Simulation summary

We ran DFT-PBE on Ag<sub>3</sub>AuIn<sub>4</sub>N<sub>4</sub>I<sub>4</sub> [#5] and found that its formation enthalpy is 0.2 eV/atom.
We ran DFT-PBEsol on a (001) slab of yttrium niobate (YNbO<sub>4</sub>) [#13] (5.3 Å thick) and found that its VBM depth below vacuum is 7.3 eV.
We ran SevenNet-l3i5+D3(BJ) (machine-learned potential) on a sheet of WMoS2Se2 [Cm] (1 layer) and found that its cleavage energy E<sub>cl</sub> is 0.5 J/m2.
We ran PBE+D3(BJ) on BiScTe<sub>3</sub> [#8] and found that its unit-cell parameter a is 7.283 angstrom, its lattice parameter b is 4.208 angstrom, its cell parameter along the c axis is 10.38 angstrom, its volumetric mass density is 6.837 g/cm³, its ⟨d<sub>NN</sub>⟩ is 2.948 angstrom and its average bond length from Bi to its 6 closest atoms is 3.156 angstrom.
When a (110) slab of titanium (Ti) [#225] (12.9 Å thick) is calculated with spline MEAM (force field), the specific surface energy is 1.7 J/m2. Experiment gives Ti (phase not stated) a mean surface energy of 1.7 J/m² (high temperature, printed temperature unit doubtful).
When WGeSi [#38] is calculated with SevenNet-0 (machine-learned potential), the formation enthalpy is -0.2 eV/atom.
When AgCuAl(100) surface [#44] (6.0 Å thick) is calculated with DFT (LDA) (remark: doubtful: it includes the strain energy of another functional's geometry), the specific surface energy is 1.6 J/m2.
When PtPdSi(100) surface [#119] (6.1 Å thick) is calculated with DFT-PBE, the specific surface energy is 1.2 J/m2.
When Ta<sub>3</sub>Nb<sub>3</sub>AsP<sub>5</sub> [#8] is calculated with PET-OMat-S (machine-learned potential), the K<sub>0</sub> is 191 GPa.
When RhCuAg2 [Cmmm] is calculated with DFT-PBEsol, the volumetric mass density is 10.90 g/cm³, the ⟨d<sub>NN</sub>⟩ is 2.709 angstrom, the unit-cell parameter a is 5.472 angstrom, the lattice parameter b is 7.857 angstrom, the cell parameter along the c axis is 2.709 angstrom and the average bond length from Cu to its 12 closest atoms is 2.741 angstrom.
We ran r2SCAN+D3(BJ) on the (11-20) surface of ilmenite-type MgSnO3 [R-3] (5.2 Å film) and found that its calculated lowest direct bandgap is 2.635 eV.
When Si<sub>2</sub>GeN<sub>4</sub> [#1] is calculated with PET-OMat-S (machine-learned potential), the mixing energy relative to Ge<sub>3</sub>N<sub>4</sub> and Si<sub>3</sub>N<sub>4</sub> in the P31c structure is 5.262 meV atom⁻¹.
When a sheet of GeTe is calculated with hybrid DFT (HSE06), the calculated largest eigenvalue gap in the neighborhood of the Fermi level is 1.015 eV and the calculated energy separation between the highest filled and lowest empty states is 1.015 eV.
We ran AM05 on YSc<sub>2</sub>N<sub>3</sub> [#164] and found that its DOS near E<sub>F</sub> (about ±0.2 eV) is 0.033 states/eV per atom.
When monoclinic gallium telluride is calculated with PBE+D3(BJ), the unit-cell parameter a is 17.11 angstrom, the lattice parameter b is 4.102 angstrom, the cell parameter along the c axis is 10.35 angstrom, the volumetric mass density is 5.549 g/cm³, the ⟨d<sub>NN</sub>⟩ is 2.561 angstrom and the lattice angle β of the conventional cell is 102.9 °. Measurements on GaTe (C2/m) find a = 17.404, b = 4.077, c = 10.456 Å (on the paper's own axes) and a density of 5.44 g/cm³ (monoclinic).
When a neutral Te vacancy in TaNbSe2Te2 [P-6m2] (24-atom cell) is calculated with PBE+D3(BJ), the avg. 1NN radial relaxation around the defect (+ outward, − inward) is -0.243 angstrom and the max. displacement of host atoms is 0.285 angstrom.
When the (001) surface of clinopyroxene MgGeO3 [C2/c] (7.7 Å film) is calculated with PBE+D3(BJ) (remark: doubtful: the cells may differ in a second way, such as a distortion that only some of them made, so their differences needn't come from the stated change), the conduction band minimum below the vacuum level is 4.5 eV.
When Sb2SeTe2 [C2/m] is calculated with DFT-PBEsol, the unit-cell parameter a is 19.83 angstrom, the lattice parameter b is 4.188 angstrom, the cell parameter along the c axis is 7.241 angstrom, the volumetric mass density is 6.442 g/cm³, the ⟨d<sub>NN</sub>⟩ is 2.894 angstrom and the lattice angle β of the conventional cell is 97.97 °.
We ran optB88-vdW on a (11-20) slab of molybdenum phosphide (MoP) [#187] (6.4 Å thick) (remark: doubtful: it includes the strain energy of another functional's geometry) and found that its specific surface energy is 2.5 J/m2.
We ran DFT-PBE on an O dopant on a N site (site 3 of 3) in Zr<sub>6</sub>CN<sub>3</sub> [#146] (1 in every 12 substituted) and found that its ΔE<sub>sub</sub> is -2.0 eV.
We ran rev-vdW-DF2 on a two-dimensional structure of SnPtS<sub>4</sub> [#12] (2 ML) and found that its VBM depth below vacuum is 6.2 eV.
When AlAg [P4/mmm] is calculated with DFT-PBE, the volumetric mass density is 6.586 g/cm³, the ⟨d<sub>NN</sub>⟩ is 2.875 angstrom, the average bond length from Al to its 12 closest atoms is 2.887 angstrom and the average bond length from Ag to its 12 closest atoms is 2.887 angstrom.
When ordered YTa<sub>0.5</sub>Nb<sub>0.5</sub>O<sub>4</sub> [#3] is calculated with HSE06@PBE, the calculated band gap is 5.6 eV.
When ordered Ge<sub>0.5</sub>SiSn<sub>0.5</sub>C [#8] is calculated with DFT-PBEsol, the DOS near E<sub>F</sub> (about ±0.4 eV) is 0.233 states/eV per atom.